Simulation summary

Compound & Space group & Case & measured & Theory & Remark & Result \\
\hline
Ti2ON2 & P1 & - & - & DFT-r2SCAN & without LO-TO splitting & highest phonon wavenumber at q = 0 (without LO–TO splitting) 801 1/cm \\
α-ZnCl$_{2}$ & - & - & - & DFT-r2SCAN & - & net spin moment 0.00 μB per atom \\
CdS & P63mc & (11-20) surface & - & DFT-r2SCAN & - & γ$_{surf}$ 0.46 J/m^2 \\
BeCdTe$_{2}$ & I$\bar{4}$2d & - & - & DFT-r2SCAN & - & lattice thermal conductivity along the most conductive direction at 300 K (BTE, r2SCAN) 6.74 W/(m·K) \\
orthorhombic PbSrO$_{3}$ & - & - & volume = 14.54 Å³/atom (diffraction) & DFT-r2SCAN & - & cell volume per atom 14.8 Å³/atom \\
FeRb$_{2}$F$_{4}$ & I4/mmm & - & - & DFT-HSE06 & - & largest atomic magnetic moment 3.44 μ_B; saturation magnetisation μ_0M_s 0.00 T; energy change from FM to the most stable non-FM ordering -26 meV per magnetic atom \\
CuLuO$_{3}$ & Pnma & - & - & r²SCAN+U+rVV10 & - & bulk modulus B$_{0}$ 161 GPa \\
Sb$_{4}$PSe$_{7}$ & P$\bar{3}$m1 & wavelength: 550, thickness: 10 & - & DFT-r2SCAN & - & lowest of the three principal plasma energies 1.43 eV; second-highest principal plasma energy divided by the highest 1; spectral reflectance at 550 nm 68 %; quasi-static Q$_{LSPR}$ (−ε$_{1}$/ε$_{2}$) at 550 nm 0.21; L* 86; a* value -2 \\
alpha-Np & - & - & volume = 19.22 Å³/atom (diffraction) & DFT-r2SCAN & - & cell volume per atom 18.2 Å³/atom \\
SnIn$_{4}$Te$_{7}$ & Pmn2$_{1}$ & - & - & r²SCAN+rVV10 & - & shear modulus μ 9 GPa; Young's modulus (Y) 23 GPa \\
Zr$_{2}$HfN & Cmc2$_{1}$ & - & - & the Boltzmann equation for a metal (r²SCAN, scaled by Ziman's formula, with PBEsol's spin-orbit correction) & - & ρ$_{ph}$(77 K) from Ziman's formula (r2SCAN, with any SOC correction) 8.60 μΩ-cm \\
rhombohedral Bi$_{2}$Te$_{3}$ & R$\bar{3}$m & - & - & Meep, on r²SCAN with the gap of HSE06 & - & wire grid polariser extinction ratio (ER) at 193 nm 6.0 dB; transmittance of the wire-grid polarizer at 193 nm 21 % \\